Simulation summary

The (100) facet of YPt2Cu (I4/mmm, No. 139) (6.1 Å film) was studied in hybrid DFT (HSE06), where its vacuum work function equals 3.70 eV. Within DFT (r2SCAN), a (001)-oriented film of Y2CoAl4Ge2 (about 10 Å thick (on the ordered crystal's own axes), with Sc for the outermost Y) is found to have a vacuum work function of 3.28 eV. The (110) surface of VIrAl2 (Fm-3m) (8.5 Å film) was studied in DFT-PBEsol, where its vacuum work function equals 4.64 eV. The (001) facet of Ta2W (I4/mmm, No. 139) (19.5 Å film) was studied in hybrid DFT (HSE06), where its vacuum work function equals 3.94 eV. The (100) facet of PtAu (Cmmm, No. 65) (5.6 Å film) was studied in vdW-DF3-opt1, where its vacuum work function equals 5.36 eV. Within mBEEF, a (010)-oriented film of Al2BAs3 (about 11 Å thick (on the ordered crystal's own axes), with Sb for the outermost As) is found to have a vacuum work function of 4.11 eV. Within DFT-PBEsol, a (10-10) film of YAgSn (about 8 Å thick, with Cd for the outermost Ag) is found to have a vacuum work function of 4.55 eV. Within hybrid DFT (HSE06), the (110) facet of TaNb2Al (P4/mmm, No. 123) (9.5 Å film) is found to have a vacuum work function of 4.85 eV. The (100) facet of PtNi4Cu4 (I4/mmm, No. 139) (7.6 Å film) was studied in DFT-PBEsol, where its vacuum work function equals 4.51 eV. Within DFT (r2SCAN), the (100) surface of Mg4Zr5 (I4/mmm) (4.7 Å film) is found to have a vacuum work function of 3.40 eV. Within hybrid DFT (HSE06), the (010) facet of Zr2FeSi2 (C2/m, No. 12) (7.7 Å film) is found to have a vacuum work function of 4.01 eV. Within DFT (r2SCAN), the (10-10) facet of Ti2Cu3Al (P63/mmc, No. 194) (12.8 Å film) is found to have a vacuum work function of 3.96 eV. The (010) surface of Ru2Co2NiAl5 (Amm2) (8.1 Å film) was studied in HSE12s (remark: doubtful), where its vacuum work function equals 4.58 eV. The (10-10) facet of Zr3RhPd2Al3 (P-62m, No. 189) (12.4 Å film) was studied in DFT (r2SCAN), where its vacuum work function equals 3.71 eV. The (110) surface of WIr3Co2 (C2/m) (10.1 Å film) was studied in DFT (r2SCAN), where its vacuum work function equals 4.70 eV. Within HSE12, the (11-20) surface of Ag4CuIn (P3m1) (7.3 Å film) is found to have a vacuum work function of 4.08 eV. The (100) facet of Sc4Bi2O (I4/mmm, No. 139) (10.7 Å film) was studied in hybrid DFT (HSE06), where its vacuum work function equals 3.33 eV. The (100) facet of FePtNi2 (I4/mmm, No. 139) (3.6 Å film) was studied in BEEF-vdW, where its vacuum work function equals 5.07 eV. Within DFT-PBEsol, the (010) surface of HfCrSi (Pnma) (6.8 Å film) is found to have a vacuum work function of 4.13 eV. Within DFT (LDA), a two-dimensional crystal of Hf2TaSe3Te3 (Cm, No. 8) (2 layers) is found to have a vacuum work function of 4.97 eV. Within optPBE-vdW, substitutional silicon on the bismuth site (Si_Bi) in a sheet of SrBiSe2F (1 in 4) (remark: doubtful) is found to have a vacuum work function of 4.71 eV. Within DFT (r2SCAN), the (110) facet of Fe2Pd3Au (P4/mmm, No. 123) (7.7 Å film) is found to have a vacuum work function of 4.73 eV. Within hybrid DFT (HSE06), the (10-11) surface of Nb6Ni7 (R-3m) (8.2 Å film) is found to have a vacuum work function of 4.14 eV. Within hybrid DFT (HSE06), the (100) facet of HfNb2Ga2 (P4/mbm, No. 127) (7.0 Å film) is found to have a vacuum work function of 4.01 eV. Within DFT-PBEsol, the (10-10) facet of MnNiSe2 (P-3m1, No. 164) (6.3 Å film) is found to have a vacuum work function of 4.96 eV. Within DFT (r2SCAN), the (100) facet of Ca2Au2Zn (P4/mbm, No. 127) (3.7 Å film) is found to have a vacuum work function of 2.81 eV. The (10-10) facet of Hf6PtP2 (P-62m, No. 189) (6.3 Å film) was studied in MS-B86bl, where its vacuum work function equals 3.77 eV. The (101) surface of V4MoIr5 (P4/mmm) (10.8 Å film) was studied in hybrid DFT (HSE06), where its vacuum work function equals 4.40 eV. In experiments on FeSi2 (Cmce), the work function is 4.7 eV (film, ultraviolet photoelectron spectroscopy). The (110) surface of FeSi2 (Fm-3m) (9.4 Å film) was studied in DFT (LDA), where its vacuum work function equals 4.86 eV. Within DFT-PBEsol, the (11-20) surface of Fe2Si (P-3m1) (5.8 Å film) is found to have a vacuum work function of 4.95 eV. The (11-20) surface of SrPt2Si (P6222) (10.3 Å film) was studied in MS0, where its vacuum work function equals 3.72 eV. Within r²SCAN+rVV10, the (110) surface of Ti5CN4 (I4/mmm) (8.4 Å film) is found to have a vacuum work function of 3.00 eV.